{"compound": "Ga2SSe2", "space_group": "I41md", "system": "neutral S interstitial, 50-atom cell", "method": "GGA-PBEsol", "calculated widest gap near the Fermi level [eV]": 1.814, "calculated gap between filled and empty levels [eV]": 1.814}
{"compound": "Fe11Si", "space_group": "Cmmm", "method": "GGA-PBEsol", "formation energy [eV per atom]": -0.1}
{"compound": "Mg2CrCo3S8", "space_group": "R-3m", "method": "HSE", "remark": "not the ground state", "calculated widest gap near the Fermi level [eV]": 1.856, "calculated gap between filled and empty levels [eV]": 1.856, "largest spin moment on one atom [μB]": 2.913}
{"compound": "IrCuB", "space_group": "Fdd2", "system": "(100) facet, 8.6 Å film", "method": "r²SCAN", "mean distance to the nearest neighbour [Å]": 2.076, "distance between the film's outermost nuclei [Å]": 7.232, "shortest distance between two atoms [Å]": 1.979}
{"compound": "FePd3Au", "space_group": "C2/c", "method": "r²SCAN", "density of states within about 0.4 eV of the Fermi level [states/eV per atom]": 0.632, "spin polarisation near the Fermi level [%]": -48.80, "largest spin moment on one atom [μB]": 3.551}
{"compound": "PbHfO3", "space_group": "P21/m", "method": "HSEsol", "calculated band gap [eV]": 3.3, "experimental value": "PbHfO3 (perovskite, Pbam): band gap 3.4 eV (optical measurement)"}
{"compound": "Hf5Te4", "space_group": "I4/m", "system": "Mo_Hf center (12-fold site), 6.67% Mo", "method": "GGA-PBEsol", "density of states within about 0.4 eV of the Fermi level [states/eV per atom]": 0.494}
{"compound": "WMo2S3Se3", "space_group": "P3m1", "system": "V_Se^0 center (site 2 of 3), 36-atom cell", "method": "HSE06+D3(BJ)", "calculated widest gap near the Fermi level [eV]": 0.672, "calculated gap between filled and empty levels [eV]": 0.672}
{"compound": "delafossite CuAlO2", "space_group": "R-3m", "method": "PBEsol+U", "calculated widest gap near the Fermi level [eV]": 2.142, "calculated gap between filled and empty levels [eV]": 2.142}
{"compound": "PtNiSb4", "space_group": "P2/m", "system": "(110) facet, 9.5 Å film", "method": "r2SCAN+rVV10", "work function [eV]": 4.7}
{"compound": "CaLa2Zn", "space_group": "Immm", "system": "(010) facet, 10.8 Å film", "method": "r²SCAN", "surface energy [J/m²]": 0.6}
{"compound": "Hf3NbN4", "space_group": "R-3m", "system": "(11-20) facet, 6.3 Å film", "method": "HISS", "calculated band gap [eV]": 0.0}
{"compound": "Rh2Pd", "space_group": "I4/mmm", "system": "Ru substituting for Rh, 1 in 18", "method": "HSE", "substitution energy [eV]": 0.0}
{"compound": "SrInBF6", "space_group": "P1", "system": "two-dimensional crystal, 1 layer", "method": "r2SCAN+rVV10", "electron effective mass [electron masses]": 0.66}
{"compound": "Ag2Cu3", "space_group": "R-3m", "system": "(10-11) facet, 4.7 Å film", "method": "HSE", "remark": "doubtful: it includes the strain energy of another functional's geometry", "surface energy [J/m²]": 1.1}
{"compound": "B2 YIn", "space_group": "Pm-3m", "system": "Hf_Y center, 1 in 16", "method": "HSE", "remark": "doubtful: it includes the strain energy of another functional's geometry", "substitution energy [eV]": 1.5}
{"compound": "fluorite-type PtIn2", "method": "MS-PBEl", "density of states within about 0.4 eV of the Fermi level [states/eV per atom]": 0.415}
{"compound": "Sc4Ru3Fe", "space_group": "I4/mmm", "method": "r²SCAN", "magnetic moment [μB per atom]": 0.3}
{"compound": "Y8Bi2Te3S3", "space_group": "C2/m", "method": "GGA-PBEsol", "formation energy [eV per atom]": -1.5}
{"compound": "Ca2Pt7GaSi3", "space_group": "I-4m2", "system": "neutral Pt vacancy (site 2 of 4), 26-atom cell", "method": "HSE", "density of states within about 0.4 eV of the Fermi level [states/eV per atom]": 0.213}
{"compound": "Hf2Zr2S3Se5", "space_group": "Pm", "system": "Ti substituting for Zr (next to 1 S and 5 Se), 1 in 4", "method": "r2SCAN+D3(BJ)", "substitution energy [eV]": 1.0}
{"compound": "Ag5ZnSb", "space_group": "P4/mmm", "system": "In_Zn center, 12.5% In", "method": "GGA-PBEsol", "lattice constant a [Å]": 4.047, "lattice constant c [Å]": 8.007, "mean distance from the doped site to its 12 nearest neighbours [Å]": 2.896, "change in volume per atom [%]": 0.774}
{"compound": "ordered MgS0.5Se0.5", "space_group": "Pmmn", "system": "(010) facet, 10.6 Å film", "method": "optB86b-vdW", "electron affinity [eV]": 3.1}
{"compound": "NiAl2O4", "space_group": "I4_1/amd", "system": "Li_Al center, 1 in 8", "method": "r²SCAN", "density of states within about 0.4 eV of the Fermi level [states/eV per atom]": 0.164, "spin polarisation near the Fermi level [%]": -99.83, "net spin moment of the cell [μB]": 10, "largest spin moment on one atom [μB]": 1.881}